LiSSbSe (space group Pm) by DFT (PBEsol) => V/N 22.0 A^3/atom
Bi2CaO4 (space group C2/m) by HSE06+D3(BJ) => maximum zone-centre phonon frequency ω_max of the modelled cell 708.0 1/cm
C3ScZr5 (space group Cm) by DFT (PBEsol) => DOS near EF (about ±0.4 eV) 0.571 states/eV per atom, Voigt–Reuss–Hill shear modulus 72.98 GPa, Hill Young's modulus EH 182.2 GPa, maximum zone-centre phonon frequency ω_max of the modelled cell 585.2 1/cm, ΔE_mix vs. R-3m Sc2C and R-3m Zr2C -7.222 meV per atom, Poisson's ratio (Voigt–Reuss–Hill average) 0.248
AlMnSn (space group Pnma), (001) plane strained biaxially by -1.6% by HSE06 hybrid DFT (remark: without LO-TO splitting) => highest Γ-point phonon frequency 387 1/cm
chalcopyrite As2MgSi, (110) plane strained biaxially by -1% by DFT (PBEsol) => strain energy 1.396 meV per atom, direction-averaged in-plane stress σip (positive for tension) -0.923 GPa
Ba2O6TaY (space group C2/m) by HSE06 hybrid DFT => V/N 15.0 A^3/atom
As3CdO6Tl (space group R3) by SevenNet-0 (machine-learned potential) => C11 13.07 GPa, C12 13.38 GPa, C13 6.41 GPa, C33 35.97 GPa, C44 -0.87 GPa
MnPt5 (space group Cmmm) by PET-OMat-S (machine-learned potential) => formation energy -0.25 eV per atom
AlNaTe2 (space group R-3m) by CAM-B3LYP => calculated lowest direct bandgap 3.949 eV
AsKLiNa (space group R3m) by PET-OMat-S (machine-learned potential) => C44 5.71 GPa, Poisson's ratio (Voigt–Reuss–Hill average) 0.207, longitudinal sound velocity vl (polycrystalline) 3.822 km/s, polycrystalline transverse sound velocity 2.322 km/s, θD from the mean sound velocity 249.3 K
AlBaIn (space group I4/mmm) by DFT (PBEsol) => B0 29 GPa
Sr2SnTe3 (space group Immm) by DFT (PBEsol) => Voigt–Reuss–Hill shear modulus 21.45 GPa, Hill Young's modulus EH 54.31 GPa, Poisson's ratio (Voigt–Reuss–Hill average) 0.266, longitudinal sound velocity vl (polycrystalline) 3.529 km/s, polycrystalline transverse sound velocity 1.993 km/s
Na2S3Sc2Te (space group C2) by HSE06 hybrid DFT => calculated band gap 3.38 eV
Cl (space group R-3m) by B3LYP => calculated lowest direct bandgap 3.867 eV
AgZnIn2 (space group Amm2) by DFT (PBEsol) => V/N 20.3 A^3/atom
CsI3Rb2 (space group P-3m1) by HSE06 hybrid DFT => lowest zone-center optical phonon frequency (negative if imaginary) 33.35 1/cm
N2SrTi (space group R-3m) by DFT (PBEsol) (remark: without LO-TO splitting) => highest Γ-point phonon frequency 622 1/cm
Ni2PbO4 (space group Fd-3m) by MS2 => magnetic moment 0.57 μ_B/atom
BaO3Os (space group Pm-3m) by DFT (PBEsol) => V/N 12.8 A^3/atom
Ga7NP3As3 (space group R3m) by DFT (PBEsol) => lowest zone-center optical phonon frequency (negative if imaginary) 38.18 1/cm
Sr3Se2Te (space group P-3m1), on the lattice of Ba3Se2Te by N12 => calculated band gap 1.76 eV
fluorite-type CrO2 (space group Fm-3m) by PBE0 => largest local magnetic moment (spin contribution) 2.276 μB
ScPtF6 (space group P-1) by DFT (PBEsol) => V/N 14.4 A^3/atom
TiSi2C3 (space group P3m1) by HSE06 hybrid DFT (remark: doubtful) => conduction-band effective mass 0.75 m_0
Al3Zr (space group Pm-3m), pressure: 12 GPa by DFT (PBEsol) => V/N 15.4 A^3/atom [measured: Al3Zr (I4/mmm) at ambient pressure: volume 17.26 Å³/atom (diffraction)]
Al3NP2 (space group P-4m2), uniaxial strain ε = +1.5% along [001] by r²SCANh => V/N 16.5 A^3/atom
AlGaSeTe3Zn (space group P1) by HSE12 => conduction-band effective mass 0.40 m_0
CaPt3SrZn (space group R3m), pressure: 15 GPa by PET-OMAD-S (machine-learned potential) => lowest zone-center optical phonon frequency (negative if imaginary) 83.67 1/cm
Co2Fe7 (space group P-31m) by HSEsol => calculated band gap 0.00 eV
Ru5Rh (space group P-62m) by r2SCAN meta-GGA => mass density 12.46 g/cm³, average nearest-neighbour interatomic distance 2.644 Å, unit cell dimension a 4.682 Å, unit-cell parameter c 4.271 Å, average distance from the Rh site to its 12 nearest neighbors 2.677 Å
Al4CuIr2Pt (space group C222) by DFT (PBEsol) => calculated band gap 0.00 eV
chalcopyrite AgGaSe2 (space group I-42d), uniaxial strain ε = +2.4% along [110] by HSE06 hybrid DFT (remark: without LO-TO splitting) => highest Γ-point phonon frequency 243 1/cm [measured: unstrained AgGaSe2 (I-42d): highest zone-centre phonon 254.8 cm⁻¹ (Raman scattering)]